First-principles data

tetragonal Ba3Sc2O5Se [P4/mmm, #123]; r²SCAN; dE_g/dP 72.1 meV/GPa; calculated derivative of the band gap with respect to ln V -5.80 eV; calculated rate of change of the minimum vertical gap with the natural logarithm of volume -3.88 eV; inverse volume compressibility 80.5 GPa
LuVO3 [Pnma]; r2SCAN+U; dE_g/dP -10.5 meV/GPa; calculated derivative of the band gap with respect to ln V 2.13 eV; calculated rate of change of the minimum vertical gap with the natural logarithm of volume 2.02 eV; log-log slope of magnetic moment versus volume 0.13; inverse volume compressibility 202 GPa
orthorhombic SrGa4O7 [Pmn21, #31]; r²SCAN; dE_g/dP 14.7 meV/GPa; calculated derivative of the band gap with respect to ln V -0.54 eV; calculated rate of change of the minimum vertical gap with the natural logarithm of volume -0.37 eV; inverse volume compressibility 36.9 GPa
orthorhombic AuScSnS3 [Cmcm, #63]; r²SCAN; dE_g/dP -116 meV/GPa; calculated derivative of the band gap with respect to ln V 5.86 eV; calculated rate of change of the minimum vertical gap with the natural logarithm of volume 3.52 eV; inverse volume compressibility 50.5 GPa
ZnGa2TeS3 [P1]; r²SCAN; dE_g/dP 73.9 meV/GPa; calculated derivative of the band gap with respect to ln V -3.46 eV; calculated rate of change of the minimum vertical gap with the natural logarithm of volume -3.46 eV; inverse volume compressibility 46.8 GPa
keutschite (AgCu2AsS4); r²SCAN; dE_g/dP 42.5 meV/GPa; calculated derivative of the band gap with respect to ln V -3.15 eV; calculated rate of change of the minimum vertical gap with the natural logarithm of volume -3.15 eV; inverse volume compressibility 74.2 GPa
orthorhombic Sr2SnSeS3 [Ama2, #40]; r2SCAN+rVV10; dE_g/dP 26.8 meV/GPa; calculated derivative of the band gap with respect to ln V -0.89 eV; calculated rate of change of the minimum vertical gap with the natural logarithm of volume -1.02 eV; inverse volume compressibility 33.0 GPa
triclinic C28H18N6O10Zn2 [P-1, #2]; r2SCAN+rVV10; dE_g/dP -96.6 meV/GPa; calculated derivative of the band gap with respect to ln V 1.96 eV; calculated rate of change of the minimum vertical gap with the natural logarithm of volume 1.96 eV; inverse volume compressibility 20.3 GPa
orthorhombic Cu2SiO3 [Imm2, #44]; r²SCAN; dE_g/dP 24.3 meV/GPa; calculated derivative of the band gap with respect to ln V -1.94 eV; calculated rate of change of the minimum vertical gap with the natural logarithm of volume -2.24 eV; inverse volume compressibility 80.1 GPa
monoclinic SrGe2F6 [C2/m, #12]; r2SCAN+rVV10; dE_g/dP -85.9 meV/GPa; calculated derivative of the band gap with respect to ln V 2.97 eV; calculated rate of change of the minimum vertical gap with the natural logarithm of volume 3.69 eV; inverse volume compressibility 34.6 GPa
monoclinic Ni3Mn3Te2O16 [Cm, #8]; r2SCAN+U; dE_g/dP 3.5 meV/GPa; calculated derivative of the band gap with respect to ln V -0.45 eV; calculated rate of change of the minimum vertical gap with the natural logarithm of volume -2.45 eV; log-log slope of magnetic moment versus volume 0.61; inverse volume compressibility 128 GPa
orthorhombic La2YTaO7 [Cmcm, #63]; r²SCAN; dE_g/dP -14.7 meV/GPa; calculated derivative of the band gap with respect to ln V 2.16 eV; inverse volume compressibility 146 GPa
triclinic C9H14CdKN3O10 [P-1, #2]; r2SCAN+rVV10; dE_g/dP -2.5 meV/GPa; calculated derivative of the band gap with respect to ln V 0.05 eV; calculated rate of change of the minimum vertical gap with the natural logarithm of volume 0.19 eV; inverse volume compressibility 19.9 GPa
AgPdF4 [P21/c]; r²SCAN; dE_g/dP -14.8 meV/GPa; calculated derivative of the band gap with respect to ln V 0.81 eV; calculated rate of change of the minimum vertical gap with the natural logarithm of volume 0.81 eV; log-log slope of magnetic moment versus volume -0.45; inverse volume compressibility 54.4 GPa
trigonal Cs2ThCl6 [P-3m1, #164]; r2SCAN+rVV10; dE_g/dP 5.8 meV/GPa; calculated derivative of the band gap with respect to ln V -0.10 eV; calculated rate of change of the minimum vertical gap with the natural logarithm of volume -0.15 eV; inverse volume compressibility 17.5 GPa
triclinic RbC2N7O6 [P-1, #2]; r²SCAN; dE_g/dP -151 meV/GPa; calculated derivative of the band gap with respect to ln V 1.60 eV; calculated rate of change of the minimum vertical gap with the natural logarithm of volume 2.00 eV; inverse volume compressibility 10.6 GPa
rhombohedral RhBO3 [R-3c, #167]; r²SCAN; dE_g/dP 17.2 meV/GPa; calculated derivative of the band gap with respect to ln V -3.78 eV; calculated rate of change of the minimum vertical gap with the natural logarithm of volume -4.34 eV; inverse volume compressibility 220 GPa
orthorhombic LaOSe [Cmce, #64]; r²SCAN; dE_g/dP 4.9 meV/GPa; calculated derivative of the band gap with respect to ln V -0.42 eV; calculated rate of change of the minimum vertical gap with the natural logarithm of volume -1.22 eV; inverse volume compressibility 86.7 GPa
cubic Na3Li3Sc2F12 [Ia-3d, #230]; r²SCAN; dE_g/dP 30.8 meV/GPa; calculated derivative of the band gap with respect to ln V -1.39 eV; inverse volume compressibility 45.1 GPa
triclinic Ba3Sr(C2O4)4 [P1, #1]; r²SCAN; dE_g/dP 0.0 meV/GPa; calculated derivative of the band gap with respect to ln V 0.00 eV; inverse volume compressibility 42.4 GPa
antifluorite Mg2Si; r²SCAN; dE_g/dP -18.9 meV/GPa; calculated derivative of the band gap with respect to ln V 1.10 eV; inverse volume compressibility 58.2 GPa [experimental value: bulk modulus = 55 GPa]
monoclinic NiPdAlF6 [C2/c, #15]; r2SCAN+U; dE_g/dP -14.4 meV/GPa; calculated derivative of the band gap with respect to ln V 0.76 eV; calculated rate of change of the minimum vertical gap with the natural logarithm of volume 0.62 eV; log-log slope of magnetic moment versus volume 0.06; inverse volume compressibility 52.9 GPa
orthorhombic K2MoOCl5 [Pnma, #62]; r2SCAN+U+rVV10; dE_g/dP -61.0 meV/GPa; calculated derivative of the band gap with respect to ln V 1.13 eV; calculated rate of change of the minimum vertical gap with the natural logarithm of volume 0.57 eV; log-log slope of magnetic moment versus volume 0.05; inverse volume compressibility 18.4 GPa
BaB2O4 [R-3c]; r²SCAN; dE_g/dP 89.1 meV/GPa; calculated derivative of the band gap with respect to ln V -3.36 eV; calculated rate of change of the minimum vertical gap with the natural logarithm of volume -3.13 eV; inverse volume compressibility 37.7 GPa [experimental value: BaB2O4 (phase not stated): bulk modulus = 60.6 GPa]
monoclinic Rb2Se2O7 [C2/c, #15]; r²SCAN; dE_g/dP 42.8 meV/GPa; calculated derivative of the band gap with respect to ln V -0.95 eV; calculated rate of change of the minimum vertical gap with the natural logarithm of volume -1.21 eV; inverse volume compressibility 22.1 GPa
orthorhombic AgB3O5 [Pna21, #33]; r²SCAN; dE_g/dP 15.5 meV/GPa; calculated derivative of the band gap with respect to ln V -1.97 eV; calculated rate of change of the minimum vertical gap with the natural logarithm of volume -3.78 eV; inverse volume compressibility 127 GPa
rhombohedral YAg3S3 [R-3, #148]; r²SCAN; dE_g/dP 56.0 meV/GPa; calculated derivative of the band gap with respect to ln V -3.92 eV; calculated rate of change of the minimum vertical gap with the natural logarithm of volume -3.92 eV; inverse volume compressibility 70.1 GPa
Sr4GaTaO8 [Cmmm]; r²SCAN; dE_g/dP 4.2 meV/GPa; calculated derivative of the band gap with respect to ln V -0.56 eV; calculated rate of change of the minimum vertical gap with the natural logarithm of volume -1.69 eV; inverse volume compressibility 133 GPa
orthorhombic K2Nd(NO3)5·2H2O [Fdd2, #43]; r²SCAN (remark: 4f levels left out); dE_g/dP -9.9 meV/GPa; calculated derivative of the band gap with respect to ln V 0.23 eV; calculated rate of change of the minimum vertical gap with the natural logarithm of volume 0.23 eV; inverse volume compressibility 22.9 GPa
Na2SrMgBi2 [Pmc21]; r2SCAN+rVV10; dE_g/dP 80.2 meV/GPa; calculated derivative of the band gap with respect to ln V -2.30 eV; calculated rate of change of the minimum vertical gap with the natural logarithm of volume -2.30 eV; inverse volume compressibility 28.7 GPa
C4H4AgN3O2 [Pca21]; r2SCAN+rVV10; dE_g/dP -87.2 meV/GPa; calculated derivative of the band gap with respect to ln V 1.72 eV; inverse volume compressibility 19.7 GPa
monoclinic Rb2TlInCl6 [P21/c, #14]; r2SCAN+rVV10; dE_g/dP -98.6 meV/GPa; calculated derivative of the band gap with respect to ln V 1.87 eV; calculated rate of change of the minimum vertical gap with the natural logarithm of volume 1.54 eV; inverse volume compressibility 18.9 GPa